First-principles data

## α-silicon nitride, under biaxial strain of -0.5% in the (0001) plane
PBE results
volume: 10.6 Å³ per atom
experiment: unstrained Si3N4 (P31c): volume 10.49 Å³/atom (diffraction)

## PbAs2S4 (Pnma), 8 GPa
PBE results
electron effective mass: 0.27 electron masses

## face-centered cubic palladium
PBEsol results
density: 12.17 g/cm³
mean distance to the nearest neighbour: 2.739 Å
lattice constant a: 3.873 Å
mean distance from the Pd site to its 12 nearest neighbours: 2.739 Å
experiment: density 12 g/cm³ (at STP), a = 3.891 Å (fcc)

## In3Al3PAs5 (P3m1), under biaxial strain of -3% in the (0001) plane
HSE06@PBE results
calculated band gap: 1.23 eV

## cesium hexafluorosilicate (Cs2SiF6) (Fm-3m), uniaxial [111] strain of +2%
PET-MAD-S 1.6 (machine-learned potential) results
energy relative to the unstrained cell: 0.491 meV/atom
uniaxial stress, positive in tension: 0.439 GPa

## GeSi4C7 (P-6), shear strain of +0.75% between the [11-20] and [1-100] directions
PBE+D3(BJ) results
remark: doubtful: the gap is so narrow that the bands may be inverted
hole mass (harmonic mean over directions): 0.137 m_e

## InGa3As4 (R3m), on the lattice of InGa3Sb4
PBE results
mean distance to the nearest neighbour: 2.697 Å
mean distance from the As site to its 4 nearest neighbours: 2.739 Å

## tausonite (strontium titanate), 4 GPa
PBEsol results
remark: without LO-TO splitting
highest zone-center phonon: 557 cm⁻¹
experiment: SrTiO3 (cubic perovskite, Pm-3m) at ambient pressure: highest zone-centre phonon 546 cm⁻¹ (earlier experimental reports)

## K3RbSeTe4 (R3m)
PBE results
lattice constant a: 10.39 Å
lattice constant c: 12.53 Å
density: 3.366 g/cm³
mean distance to the nearest neighbour: 3.085 Å

## lithium hydroxide (LiOH) (P4/nmm), +2% biaxial (001) strain at constant perpendicular cell length
GW (G0W0 from PBE) results
calculated smallest direct gap: 7.345 eV

## CaAl2Si2 (P-3m1)
PBE results
volume: 21.2 Å³ per atom
experiment: volume 21.11 Å³/atom (diffraction)

## cubic CaTiO3 (Pm-3m)
PBE results
remark: without LO-TO splitting
highest zone-center phonon: 559 cm⁻¹

## Si2C3 (R3m), 12 GPa
non-SCC DFTB (tight binding) results
volume: 9.9 Å³ per atom

## WMoSe4 (P-3m1), 6 GPa
rev-vdW-DF2 results
hole mass (harmonic mean over directions): 0.801 m_e

## ilmenite-type zinc metastannate, under biaxial strain of +3% in the (0001) plane
PBEsol results
volume: 11.8 Å³ per atom

## TlGeI3 (R3m), uniaxial [0001] strain of +1.6%
PBEsol results
hole mass (harmonic mean over directions): 0.090 m_e
energy relative to the unstrained cell: 0.329 meV/atom
uniaxial stress, positive in tension: 0.190 GPa